DFT results

At the GFN1-xTB (tight binding) level, Al2Ga2P3As in Amm2 shows a volume of 22.0 Å³ per atom.
At the GGA-PBEsol level, PtCuSn2 in P-3m1 shows a volume of 19.2 Å³ per atom.
According to PET-OMat-S+D3(BJ) (machine-learned potential), W2S3Se in P2/m has a volume of 18.2 Å³ per atom.
According to r²SCAN, cadmium tin phosphide chalcopyrite has a volume of 25.5 Å³ per atom.
According to SevenNet-l3i5 (machine-learned potential), Cs6O2ICl in P-6m2 has a volume of 41.3 Å³ per atom.
According to PET-OMat-S (machine-learned potential), K2NaAlAs2 in Ibam has a volume of 28.0 Å³ per atom.
In the lab, Te (P3121) shows a volume of 33.77 Å³/atom (diffraction). According to vdW-DF2, trigonal tellurium in P3121 has a volume of 39.6 Å³ per atom.
According to GGA-PBEsol, FeCo4 in I4/mmm has a volume of 10.5 Å³ per atom.
According to GGA-PBE, Sn3Si in P-4m2 has a volume of 32.1 Å³ per atom.
In the lab, ZrSi (Pnma) shows a volume of 17.41 Å³/atom (diffraction). At the MACE-MPA-0 (machine-learned potential) level, alpha-ZrSi in Pnma shows a volume of 17.6 Å³ per atom.
According to EAM (force field), Fe2Co in Fmmm has a volume of 11.5 Å³ per atom.
At the LDA level, Cs2TiBrI2Cl3 in Cm shows a volume of 31.8 Å³ per atom.
Measurements on ZrPtGe (Pnma) find a volume of 16.91 Å³/atom (295 K, diffraction). According to PET-OMat-S (machine-learned potential), ZrPtGe in F-43m has a volume of 19.9 Å³ per atom.
According to GFN1-xTB (tight binding), In3As2P in Cmc21 has a volume of 27.5 Å³ per atom.
At the MEAM (force field) level, CoAl6 in Immm shows a volume of 15.1 Å³ per atom.
At the r²SCAN level, HfTi3O8 in Immm shows a volume of 10.9 Å³ per atom.
At the MACE-MPA-0 (machine-learned potential) level, hafnium oxysulfide (HfOS) in P213 shows a volume of 15.3 Å³ per atom.
At the GGA-PBE level, SiGe5C4 in Cm shows a volume of 13.9 Å³ per atom.
In the lab, YNbO4 (C2/c) shows a volume of 12.36 Å³/atom (diffraction). At the AM05 level, yttrium niobate (YNbO4) in Cmmm shows a volume of 13.2 Å³ per atom.
According to PBE+D3, gallium antimonide (GaSb) has a volume of 29.7 Å³ per atom.
According to MACE-MPA-0+D3(BJ) (machine-learned potential), La2AlGaO6 in R-3 has a volume of 11.4 Å³ per atom.
At the PET-OMAD-S (machine-learned potential) level, Li4Zn3CdAs4 in P-43m shows a volume of 17.7 Å³ per atom.
Measurements on SrCrO4 (P21/c) find a volume of 14.26 Å³/atom (diffraction). At the GGA-PBEsol level, monoclinic strontium chromate shows a volume of 14.1 Å³ per atom.
In the lab, BiOCl (P4/nmm) shows a volume of 18.49 Å³/atom (293 K, diffraction). At the SevenNet-l3i5+D3(BJ) (machine-learned potential) level, tetragonal bismuth chloride oxide in P4/nmm shows a volume of 18.6 Å³ per atom.